Calculated properties

1. alpha-cristobalite silicon(IV) oxide: GGA-PBEsol a-axis lattice constant 5.046 Å, c 7.036 Å, ρ 2.227 g/cm^3, mean distance to the closest neighbouring atom 1.620 Å, shortest O nearest-neighbour distance 1.620 Å, maximum first-shell O–neighbour separation r_max 1.620 Å; vs measured: a = 4.973, c = 6.927 Å (low cristobalite, from used silica brick, X-ray diffraction), density 2.3 g/cm³ (low cristobalite, 296 K)
2. SrAl2HfO6 [No. 155], at 16 GPa: r²SCAN a-axis lattice constant 5.145 Å, c 12.39 Å, ρ 7.299 g/cm^3, mean distance to the closest neighbouring atom 1.912 Å, shortest Al nearest-neighbour distance 1.815 Å, maximum first-shell Al–neighbour separation r_max 1.898 Å
3. W2Mo [No. 69], -3% uniaxial strain along [100]: GGA-PBE a-axis lattice constant 3.081 Å, cell parameter along the b axis 4.543 Å, c 13.58 Å, ρ 16.21 g/cm^3, mean distance to the closest neighbouring atom 2.733 Å, shortest W nearest-neighbour distance 2.733 Å
4. double perovskite barium nickel tungstate: PBE+U a-axis lattice constant 8.175 Å; vs measured: a = 8.06 Å (powder, diffraction)
5. CaCuP [P63/mmc], -0.75% biaxial strain in the (0001) plane: r²SCAN a-axis lattice constant 3.984 Å, c 7.948 Å, ρ 4.092 g/cm^3, mean distance to the closest neighbouring atom 2.546 Å, shortest Cu nearest-neighbour distance 2.300 Å, maximum first-shell Cu–neighbour separation r_max 2.300 Å; vs measured: unstrained CaCuP (P63/mmc): a = 4.056, c = 7.805 Å (powder XRD)
6. GaAlN2 [No. 156]: GGA-PBEsol a-axis lattice constant 3.148 Å, c 5.100 Å, ρ 4.731 g/cm^3, mean distance to the closest neighbouring atom 1.910 Å, shortest Al nearest-neighbour distance 1.899 Å, maximum first-shell Al–neighbour separation r_max 1.907 Å
7. NbWSe4 [P-6m2]: rVV10 a-axis lattice constant 3.427 Å, c 13.06 Å, ρ 7.409 g/cm^3, mean distance to the closest neighbouring atom 2.605 Å
8. In4P3As [No. 8]: GGA-PBEsol a-axis lattice constant 13.90 Å, cell parameter along the b axis 4.193 Å, c 7.261 Å, ρ 4.996 g/cm^3, mean distance to the closest neighbouring atom 2.553 Å, β (conventional cell) 100.0 degrees
9. Rb3NaMg4F12 [No. 229]: GGA-PBE a-axis lattice constant 8.175 Å, ρ 3.675 g/cm^3, mean distance to the closest neighbouring atom 2.211 Å, shortest Na nearest-neighbour distance 2.848 Å, maximum first-shell Na–neighbour separation r_max 2.848 Å
10. PtPdF8 [C2], +1% uniaxial strain along [100]: GGA-PBE a-axis lattice constant 9.584 Å, cell parameter along the b axis 6.030 Å, c 6.719 Å, ρ 5.517 g/cm^3, mean distance to the closest neighbouring atom 1.929 Å, shortest Pt nearest-neighbour distance 1.891 Å
11. GaAlNP [No. 156]: GGA-PBEsol a-axis lattice constant 3.513 Å, c 11.61 Å, ρ 3.793 g/cm^3, mean distance to the closest neighbouring atom 2.067 Å, shortest Al nearest-neighbour distance 1.893 Å, maximum first-shell Al–neighbour separation r_max 2.341 Å
12. Ti3NbN4 [No. 139], -0.5% biaxial strain in the (110) plane: GGA-PBE a-axis lattice constant 4.294 Å, c 8.545 Å, ρ 6.167 g/cm^3, mean distance to the closest neighbouring atom 2.122 Å, shortest Ti nearest-neighbour distance 2.095 Å, maximum first-shell Ti–neighbour separation r_max 2.147 Å
13. Rb4Ni6AuSn2 [No. 166]: GGA-PBE a-axis lattice constant 6.280 Å, c 29.03 Å
14. Sm4Fe3B5 [No. 12]: GGA-PBE a-axis lattice constant 11.93 Å, cell parameter along the b axis 3.958 Å, c 8.804 Å, β (conventional cell) 104.9 degrees
15. HfZrTiSe6, sheet: GGA-PBEsol a-axis lattice constant 6.323 Å, mean distance to the closest neighbouring atom 2.586 Å, thickness excluding van der Waals radii 3.127 Å, shortest Se nearest-neighbour distance 2.567 Å, maximum first-shell Se–neighbour separation r_max 2.662 Å
16. AlFeP2S6, sheet: GGA-PBEsol a-axis lattice constant 5.848 Å, mean distance to the closest neighbouring atom 2.136 Å, thickness excluding van der Waals radii 3.015 Å
17. InGaSeTe, sheet: GGA-PBEsol a-axis lattice constant 4.019 Å, mean distance to the closest neighbouring atom 2.626 Å, thickness excluding van der Waals radii 5.162 Å
18. WMoO6 [P4/mmm]: r²SCAN a-axis lattice constant 3.801 Å, c 7.602 Å, ρ 5.682 g/cm^3, mean distance to the closest neighbouring atom 1.899 Å
19. BiMn2ScO6 [No. 146], -2.4% biaxial strain in the (0001) plane: GGA-PBE a-axis lattice constant 5.266 Å, c 14.59 Å, ρ 6.537 g/cm^3, mean distance to the closest neighbouring atom 2.024 Å, shortest Bi nearest-neighbour distance 2.343 Å, maximum first-shell Bi–neighbour separation r_max 2.421 Å
20. CsPbFBr2 [No. 123]: DFT-LDA a-axis lattice constant 5.903 Å, c 4.637 Å, ρ 5.333 g/cm^3, mean distance to the closest neighbouring atom 2.859 Å, shortest Br nearest-neighbour distance 2.951 Å, maximum first-shell Br–neighbour separation r_max 2.951 Å
21. GeSiO4 [No. 65]: GGA-PBEsol a-axis lattice constant 6.062 Å, cell parameter along the b axis 6.129 Å, c 2.785 Å, ρ 5.286 g/cm^3, mean distance to the closest neighbouring atom 1.809 Å, shortest Si nearest-neighbour distance 1.799 Å
22. Co3PdSi4 [No. 146], at 8 GPa: GGA-PBEsol a-axis lattice constant 6.253 Å, c 7.793 Å, ρ 7.468 g/cm^3, mean distance to the closest neighbouring atom 2.311 Å, shortest Co nearest-neighbour distance 2.300 Å, maximum first-shell Co–neighbour separation r_max 2.761 Å
23. Sn4SSe3 [No. 6], at 6 GPa: rev-vdW-DF2 a-axis lattice constant 4.159 Å, cell parameter along the b axis 4.067 Å, c 11.07 Å, ρ 6.593 g/cm^3, mean distance to the closest neighbouring atom 2.695 Å, avg. NN distance at the Sn site (5 neighbors) 2.879 Å
24. CuAlCr4S8 [No. 216], -2% biaxial strain in the (111) plane: GGA-PBEsol a-axis lattice constant 9.744 Å, ρ 3.989 g/cm^3, mean distance to the closest neighbouring atom 2.270 Å, shortest Al nearest-neighbour distance 2.251 Å, maximum first-shell Al–neighbour separation r_max 2.271 Å, (111) out-of-plane strain 1.706 %; vs measured: unstrained CuAlCr4S8 (cubic breathing pyrochlore (A-site ordered spinel), F-43m): a = 9.903 Å (25 K, powder XRD)